Computed values

Task: estimate the PBE result for LaScAl2O6 in P-3m1.
Answer: formation energy from the elements -3.11 eV per atom

Q: What does PBEsol give for TiSi in P63/mmc?
A: The mean atomic volume is 20.0 A^3/atom.

Q: What does PBEsol give for AlGaInSb3 in P3m1 (under uniaxial strain of -1% in the [1-100] direction)?
A: The average transverse strain is 0.301 %.

Q: What does r2SCAN give for Cs2SeBrF6 in Fm-3m?
A: The formation energy from the elements is -2.06 eV per atom.

Q: What does r2SCAN give for Na3LiV4O12 in C2?
A: The maximum spin magnetic moment on a single atom is 0.000 μ_B.

Q: What does MACE-MPA-0 (machine-learned potential) give for 1T-TiSe2 (remark: doubtful: it includes the strain energy of another functional's geometry)?
A: The formation energy from the elements is -1.09 eV per atom.

Q: What does HSE03 give for β-Si3N4 in P63/m (started as P63/m)?
A: The theoretical smallest valence-to-conduction band gap at the same k-point is 5.725 eV.
In the lab, Si3N4 (γ, spinel, Fd-3m) shows a band gap of 5.05 eV.

Q: What does PBE give for CaMg2Bi2 in P-3m1?
A: The lattice parameter along the a axis is 4.787 Å, the lattice parameter c is 7.726 Å, the D_calc is 5.487 g/cm^3 and the average nearest-neighbor distance ⟨dNN⟩ is 3.023 Å.
Experimentally, it has a = 4.73, c = 7.68 Å (Al2CaSi2 type, X-ray diffraction) and a density of 5.8 g/cm³ (Al2CaSi2 type, direct density measurement).

Task: estimate the PBE result for Sn6Mn6V in P6/mmm.
Answer: magnetic moment per atom 0.86 μB/atom

Task: estimate the PBEsol result for CrB-type CaSi in Cmcm (P = 8 GPa).
Answer: DOS within ~0.2 eV of EF 0.455 states/eV per atom and temperature of fusion (T_fus) 1801 K
Experiment gives CaSi (Cmcm) at ambient pressure a melting point of 1597 K (handbook value).

Q: What does PET-MAD-S 1.6+D3(BJ) (machine-learned potential) give for TiSn2Ba3O9 in P4/mmm ((100) biaxial strain, ε = +0.8%)?
A: The mean atomic volume is 13.7 A^3/atom.

Q: What does PBE+D3 give for an ultrathin sheet of InS (strained +0.8% along both in-plane axes)?
A: The strain energy is 1.051 meV per atom and the mean normal membrane stress (tension positive) is 0.566 N/m.

Task: estimate the PET-MAD-S 1.6 (machine-learned potential) result for TaW2Mo2C5 in P-6m2 (P-6m2 order with 13% unlike pairs).
Answer: mean atomic volume 10.7 A^3/atom

Task: estimate the r2SCAN result for Ti3V2N5 in Immm.
Answer: lattice parameter along the a axis 2.958 Å, cell parameter along the b axis 4.188 Å, lattice parameter c 14.82 Å, D_calc 5.708 g/cm^3 and average nearest-neighbor distance ⟨dNN⟩ 2.083 Å

Task: estimate the PET-OMAD-S (machine-learned potential) result for W2RbO6 in Fd-3m ((001) biaxial strain, ε = -1.6%).
Answer: strain energy 5.920 meV per atom and mean in-plane normal stress in the tension-positive convention -3.962 GPa

Task: estimate the PBE result for SnFeCu2S4 in I-42m (under uniaxial strain of +3% in the [110] direction).
Answer: average transverse strain -0.961 %